compound; symmetry; functional; result; measured
ClFK; I4/mmm, #139; HSE03; V/N 23 Å³/atom; -
BiSSbTe2; C2/m, #12; rVV10; bulk modulus B 33 GPa; -
L10 NiFe; P4/mmm; MS1; total magnetic moment per atom 1.7 μB per atom; Fe0.5Ni0.5 (alloy, Fm-3m): saturation moment per atom 1.69 μB (experimental value quoted from Swartzendruber et al.)
Au2Ta; P63/mmc, #194; PET-OMat-S (machine-learned potential); V/N 18 Å³/atom; -